DFT results

face-centered cubic copper
functional: LAK
cell volume per atom: 12 A^3/atom
experimental value: volume 11.81 Å³/atom (diffraction)